Calculations on ordered AlP₀.₅As₀.₅ in R3m, #160 ((0001) in-plane biaxial strain of +1.2%) with GGA-PBEsol yield an energy difference ΔE with respect to the unstrained lattice of 3.200 meV per atom and a mean biaxial stress (tension positive) of 1.993 GPa.

With r2SCAN+SOC, we obtain for Lu2O3 in R3m an average volume per atom of 14 Å³/atom. As measured, Lu2O3 (I213) has a volume of 14.02 Å³/atom (diffraction).

Calculations on the lithium copper oxide LiCuO₂ in C2/m, #12 with GGA-PBEsol yield a cell parameter a of 5.728 Å, a unit-cell parameter b of 2.701 Å, a c-axis length of 5.508 Å, a mass per unit volume of 4.581 g/cm^3, a mean nearest-neighbour (NN) spacing of 1.897 Å and a conventional unit-cell parameter β of 119.3 deg.

With WC, we obtain for Ni₆Ge₂P in P6̄2m, #189 ((0001) in-plane biaxial strain of +2%, no out-of-plane cell relaxation) a density of states N(E) averaged over approximately E_F ± 0.2 eV of 0.235 states/eV per atom.

Calculations on intermetallic AlAg in Pm3̄m, #221 with MACE-MPA-0 (machine-learned potential) yield an average volume per atom of 17 Å³/atom. In experiments on AlAg (R-3m), the volume is 17.18 Å³/atom (diffraction).

Calculations on B3 lithium chloride with GGA-PBE yield a mass per unit volume of 1.675 g/cm^3, a mean nearest-neighbour (NN) spacing of 2.390 Å, a cell parameter a of 5.519 Å and a shortest interatomic distance involving Li of 2.390 Å. In experiments on LiCl (Fm-3m), the density is 2.07 g/cm³ (theoretical density).

With DFT-LDA, we obtain for silicon(IV) oxide in C2, #5 ((001) in-plane biaxial strain of -1%) a calculated band gap of 6.7 eV. In the lab, unstrained SiO2 (amorphous, fused silica) shows a band gap of 9.0 eV (298 K).

Calculations on rock-salt AlP in Fm-3m with GFN1-xTB (tight binding) yield an average volume per atom of 17 Å³/atom.

Calculations on In5Sc3N8 in P222 with DFT-LDA yield an electron effective mass of 0.26 m_e.

With PET-MAD-S 1.6 (machine-learned potential), we obtain for the tantalum niobium carbide TaNb₂C₃ in Immm, #71 an average volume per atom of 11 Å³/atom.

Calculations on W₃MoGe₂Si₆ in C2/m, #12 ((100) in-plane biaxial strain of -1%) with r²SCAN yield a maximum distance from Si to its first-shell neighbors of 2.672 Å and a strain perpendicular to the (100) plane of 0.361 %.

Calculations on YAgO2 in P-6m2 (started as P-6m2) with MACE-MPA-0 (machine-learned potential) yield a Hill shear modulus of 18.90 GPa, a polycrystalline Young's modulus (Hill) of 53.55 GPa, an elastic stiffness constant C11 of 110.9 GPa, an elastic stiffness constant C12 of 96.85 GPa, an elastic stiffness constant C13 of 89.50 GPa and an elastic stiffness constant C33 of 231.3 GPa.

With PBE+U, we obtain for NaGd₃GeS₇ in P6₃, #173 a highest spin moment of any atom of 6.860 Bohr magnetons.

With PET-OMat-S (machine-learned potential), we obtain for zinc-blende cadmium(II) selenide in F4̄3m, #216 (+1.5% strain applied along the [001] axis) a min. optical phonon freq. at Γ (imag. as negative) of 153.5 cm⁻¹.

Calculations on copper(II) sulphide in P4₂/mmc, #131 (external pressure of 20 GPa) with GGA-PBE yield a cell parameter a of 3.173 Å, a c-axis length of 6.018 Å, a mass per unit volume of 5.239 g/cm^3, a mean nearest-neighbour (NN) spacing of 2.187 Å, a d_min(Cu–first shell) of 2.187 Å and a maximum distance from Cu to its first-shell neighbors of 2.187 Å. Experimentally, CuS (covellite, P63/mmc) at ambient pressure has a density of 4.671 g/cm³ (synthetic).

With r²SCAN, we obtain for intermetallic NbFe₃ in Fm3̄m, #225 a magnetization M of 1.5 μB per atom.

With r²SCAN, we obtain for the chromium zinc nitride Cr₃ZnN in Pm3̄m, #221 (remark: doubtful: a missing or small moment may come from starting with too little spin, or none) a density of states N(E) averaged over approximately E_F ± 0.4 eV of 0.960 states/eV per atom.

Calculations on CdI2-type hafnium(IV) selenide with rev-vdW-DF2 yield a mass per unit volume of 7.495 g/cm^3, a mean nearest-neighbour (NN) spacing of 2.674 Å, a cell parameter a of 3.734 Å, a c-axis length of 6.171 Å and an average Hf-site bond length (6 nearest neighbors) of 2.674 Å. Experimentally, it has a density of 7.46 g/cm³ and a = 3.742, c = 6.16 Å.

Calculations on the lanthanum lutetium aluminum oxide LaLuAl₂O₆ in I4̄2m, #121 ((001) in-plane biaxial strain of +1.5%) with r²SCAN yield a calculated E_g (direct) of 4.536 eV.

Calculations on NbReS₃Se in P3m1, #156 with PBE+D3(BJ) yield a mass per unit volume of 6.811 g/cm^3, a mean nearest-neighbour (NN) spacing of 2.444 Å, a cell parameter a of 3.292 Å, a c-axis length of 11.80 Å and an average Nb-site bond length (6 nearest neighbors) of 2.513 Å.

With PBE0@PBE, we obtain for In2Ga3AlP6 in Cm (+3% uniaxial strain along [010]) a calculated band gap of 2.4 eV.

Calculations on intermetallic HgPbBi₂ in P3m1, #156 with PW91 yield a density of states N(E) averaged over approximately E_F ± 0.2 eV of 0.336 states/eV per atom.

Calculations on TlTi5Se8 in C2/m with GGA-PBE yield a d_min(Tl–first shell) of 3.488 Å and a maximum distance from Tl to its first-shell neighbors of 3.582 Å.

Calculations on the indium gallium aluminum phosphide InGaAl₂P₄ in P4̄2m, #111 (-2.4% strain applied along the [001] axis) with GGA-PBE yield a calculated E_g (direct) of 1.684 eV.

Calculations on SnGeSi₄N₈ in Pm, #6 ((001) in-plane biaxial strain of -3%) with GGA-PBEsol (remark: doubtful) yield a m_h* (harmonic average over directions) of 4.736 m_e.

Calculations on SiGe in I-4m2 (-1.6% biaxial strain in the (001) plane) with Tersoff (force field) yield an energy difference ΔE with respect to the unstrained lattice of 5.209 meV per atom and a mean biaxial stress (tension positive) of -2.480 GPa.

Calculations on GdCu3Ga7 in R-3c with PBE+U yield a magnetization M of 0.6 μB per atom.

With RPBE, we obtain for a sheet of CdTiCl6 (+2.4% biaxial strain in its plane) a valence band maximum below the vacuum level of 7.9 eV.

With DFT-LDA, we obtain for the titanium tantalum silicide TiTa₂Si₆ in C222, #21 (-2% strain applied along the [010] axis) an average volume per atom of 14 Å³/atom.

Calculations on GeSb₂S₄ in R3m, #160 (external pressure of 3 GPa) with r2SCAN+rVV10 yield a min. optical phonon freq. at Γ (imag. as negative) of 52.81 cm⁻¹.

Calculations on Cu3PSb in P-6m2 (at 15 GPa) with GGA-PBEsol (remark: doubtful: the k-mesh, or the interpolation on it, may be too coarse) yield a density of states N(E) averaged over approximately E_F ± 0.2 eV of 0.600 states/eV per atom.

Calculations on the zinc tin selenide Zn₄SnSe₅ in R3̄m, #166 with GGA-PBE yield a density of states N(E) averaged over approximately E_F ± 0.2 eV of 0.123 states/eV per atom.